Simulation summary

PET-OMat-S (machine-learned potential) predicts that NaScTe$_2$ (sodium scandium telluride) (space group R$\bar{3}$m, #166) has a stiffness matrix element C44 of 16.63 GPa, a Poisson's ratio from the Hill-averaged bulk and shear moduli of 0.257, a longitudinal sound velocity v$_l$ (polycrystalline) of 3.527 km s⁻¹, a shear sound speed (polycrystalline) of 2.017 km s⁻¹ and a Debye temperature from elastic constants of 216.1 K.

rVV10 predicts that C$_3$H$_6$O (space group P2$_1$/c, #14) (at 3 gigapascals) has an atomic volume of 7 Å³ per atom. As measured, C3H6O (P21/c) at ambient pressure has a volume of 8.25 Å³/atom (295 K, diffraction).